Calculated properties

DFT (PBEsol) predicts that PtNi₃Si₈ (Pm3̄m) has a volume of 14 Å³/atom. r²SCAN+D3(BJ) gives the (001) TiLiSi₂O₆ surface (C2/c) (film thickness 9.9 Å) a surface energy of 1.9 J/m2. hybrid DFT (HSE06) predicts that the (010) Ni₃Pt₂Co surface (Cm) (film thickness 6.6 Å) (remark: doubtful: it includes the strain energy of another functional's geometry) has a surface energy of 1.9 J/m2. HSE12s predicts that a neutral B interstitial in InCu₂ (Fd3̄m) (24-atom host supercell) has a density of states within about 0.4 eV of the Fermi level of 0.173 states/eV per atom. PET-OMAD-S (machine-learned potential) predicts that the (010) Pb₅S₂SeTe₂ surface (C2/m) (film thickness 4.4 Å) has a surface energy of 0.2 J/m2. DFT-LDA gives Ir₃Si₂ (P3̄m1) a density of states within about 0.2 eV of the Fermi level of 0.206 states/eV per atom. Experimentally, Nb2O5 (C2/c) has a volume of 11.91 Å³/atom (diffraction). DFT (r2SCAN) predicts that niobia (C2/m) has a volume of 17 Å³/atom. r²SCAN+rVV10 gives a sheet of Ge2SeTe (Pmc21) (1 layer) a formation energy of 0.0 eV/atom. hybrid DFT (HSE06) predicts that SnMnCa₂Se₄ (P2/m) has a computed widest gap near the Fermi level of 1.817 eV, a computed gap between filled and empty levels of 1.817 eV and a largest spin moment on one atom of 4.702 μB. DFT (PBEsol) predicts that a neutral Cd-site vacancy (site 3 of 6) in Cd₆MgSe₆Te (R3m) (42-atom host supercell, chemical potentials taken from the elemental phases) has a formation energy of 3.4 eV. DFT (PBEsol) gives Be-site Rh in bromellite (beryllia) (substituted fraction x = 1/18) a net spin moment of the cell of 3 μB. SOGGA gives a neutral Te-site vacancy in a sheet of PtTeCl₂ (32-atom host supercell) (remark: doubtful) an ionization energy of 6.6 eV. DFT-LDA predicts that SnGa₃Co₂ (Fmm2) (remark: doubtful: it includes the strain energy of another functional's geometry) has a formation energy of -0.2 eV/atom. DFT-LDA gives Si-site Au in orthorhombic dicobalt silicide (substituted fraction x = 1/8) (remark: doubtful: it includes the strain energy of another functional's geometry) a substitution energy of 4.1 eV. DFT-LDA gives the (010) surface of InAl3P4 (Cm) (3.9 Å film) (remark: doubtful: it includes the strain energy of another functional's geometry) a surface energy of 0.8 J/m2. PBEsol+DMFT gives a neutral Ga-site vacancy in AlGaNiRu (Pmmm) (32-atom host supercell) a largest lasting moment of a d shell in the paramagnet of 0.045 μB and a largest instantaneous moment of a d shell of 1.396 μB.